Calculated properties

Formula, Symmetry, Case, Theory, Calculated smallest direct gap [eV], experimental value
Sc₃In₂N₅, "I4/mmm, tetragonal", -, GGA-PBE, 0.600, -
Ga₃AlAs₄ (010), "Cm, monoclinic", 6.1 Å thin film, HSE06@PBE, 1.222, "Ga0.75Al0.25As (alloy, F-43m): band gap 1.81 eV (film, 300 K, direct, reflectivity)"
Zn2SeTe, P3m1, "(11-20) surface, 4.1 Å film", HSE06 hybrid DFT, 3.655, "bulk ZnSe0.5Te0.5 (alloy, F-43m): band gap 2.12 eV"
HfO₂ (100), "P4₂/nmc, tetragonal", 7.1 Å thin film, HSE06@PBE, 5.653, "bulk HfO2 (monoclinic, P21/c): smallest direct gap 5.61 eV (powder, 300 K, diffuse reflectance)"
2H-MoTe₂, "P6₃/mmc, hexagonal", "two-dimensional structure, N = 2 layers", rSCAN, 1.122, bulk MoTe2 (P63/mmc): smallest direct gap 1.03 eV (room-temperature photoluminescence)
La₃SiI₅, "P-1, triclinic", -, HSE06 hybrid DFT, 0.918, -
SnSiO4, C2221, "(110) surface, 10.2 Å film", GGA-PBE, 2.697, -
KAlMo2O8, P-3m1, "(10-10) surface, 4.9 Å film", HSE06@PBE, 2.147, -